First-principles data

1. h-BN: r2SCAN+rVV10 a-axis length 2.501 Å, cell length c 6.531 Å, density 2.329 g/cc, avg. NN distance rNN 1.444 Å [expt.: a = 2.504, c = 6.66 Å (hexagonal (h-BN)), density 2.3 g/cm³ (hexagonal)]
2. ZrSSe, isolated sheet, -1.5% biaxial strain in its plane: r2SCAN meta-GGA electron band mass 0.43 m0
3. ordered Cd0.25Zn0.75O (P3m1), -0.75% biaxial strain in the (0001) plane: MACE-MPA-0 (machine-learned potential) V/N 13.3 Å³/atom
4. ferrite (Fe): DFT (PBE) bulk modulus 190 GPa [expt.: bulk modulus 160 GPa (bcc)]
5. KLaTi2O6 (P4/mmm), +1.2% biaxial strain in the (001) plane: DFT (PBEsol) V/N 12.0 Å³/atom
6. ordered Mg0.75Zn0.25O (P4/mmm), -2.4% uniaxial strain along [001]: DFT (PBE) average transverse strain 0.742 %
7. TiMo3N4 (P-6m2): MACE-MPA-0 (machine-learned potential) ΔEf -0.68 eV per atom
8. Ba3O2Se (P-3m1): DFT (PBEsol) bulk modulus 59 GPa
9. Cs2Sn2Cl3Br3 (Pmm2), +2.4% biaxial strain in the (001) plane, other dimensions held: r2SCAN meta-GGA electron band mass 0.26 m0
10. HfN (P63/mmc), +1.2% uniaxial strain along [0001]: MACE-MPA-0 (machine-learned potential) total energy per atom referenced to zero strain 2.338 meV atom⁻¹, uniaxial tensile stress (negative in compression) 5.312 GPa
11. TiMo6Al (Pm-3), +3% uniaxial strain along [111]: PET-OMat-S (machine-learned potential) total energy per atom referenced to zero strain 9.551 meV atom⁻¹, uniaxial tensile stress (negative in compression) 6.637 GPa
12. 2H-LiNbS2: CHGNet 0.3.0 (machine-learned potential) V/N 15.9 Å³/atom [expt.: volume 15.49 Å³/atom (diffraction)]
13. MoS2, isolated sheet, -1.2% biaxial strain in its plane: DFT (PBE) calculated smallest valence-to-conduction band gap at the same k-point 1.824 eV
14. Rb2Na2Se3S3 (Cm): DFT (PBE) electron band mass 0.34 m0
15. Mo2Ru2CP3 (P3m1), +2.25% biaxial strain in the (0001) plane, other dimensions held: DFT (PBE) calculated band gap 0.00 eV
16. cubic Na3PSe4 (I-43m): DFT (PBE) density 3.429 g/cc, avg. NN distance rNN 2.534 Å, a-axis length 7.385 Å, ⟨d⟩ from the P site to its 4 NNs 2.244 Å [expt.: a = 7.309 Å (powder)]
17. ZnGePAs (R3m), -1% biaxial strain in the (0001) plane: DFT (PBE) a-axis length 3.951 Å, cell length c 19.47 Å, density 4.618 g/cc, avg. NN distance rNN 2.400 Å, minimum first-shell distance around As 2.386 Å, distance from As to its farthest first-shell neighbor 2.411 Å
18. Ge3C5 (P-43m): SevenNet-0 (machine-learned potential) bulk modulus 262 GPa
19. alpha-Si3N4 (P31c), -2.4% biaxial strain in the (0001) plane: r2SCAN+D3(BJ)-ATM lowest zone-center optical phonon frequency (negative if imaginary) 198.9 cm⁻¹, average high-frequency dielectric constant 3.992 [expt.: unstrained Si3N4 (P63/m): electronic permittivity 4]
20. LaCrSb3 (Pbcm): DFT (PBE) DOS within ~0.4 eV of EF 0.550 states/eV per atom, spin polarisation of the electronic states near the Fermi level 17.69 %, maximum local spin moment 2.530 Bohr magnetons [expt.: ordered moment 1.91 μB (single crystal, for Cr, 10 K, neutron diffraction)]
21. BiBr (C2/m), on the lattice of BiI: PET-OMAD-S+D3(BJ) (machine-learned potential) lowest zone-center optical phonon frequency (negative if imaginary) 11.63 cm⁻¹
22. BiVS4 (P2/m), +3% biaxial strain in the (100) plane: PBE+D3(BJ) magnetic moment per atom 0.03 μB per atom
23. Se (C2/m): PBE+D3(BJ) (remark: doubtful: the k-mesh, or the interpolation on it, may be too coarse) DOS within ~0.2 eV of EF 0.159 states/eV per atom, average band velocity magnitude at EF 5.759 10⁵ m/s
24. beta-MgSO4: DFT (PBEsol) V/N 11.4 Å³/atom [expt.: volume 11.35 Å³/atom (diffraction)]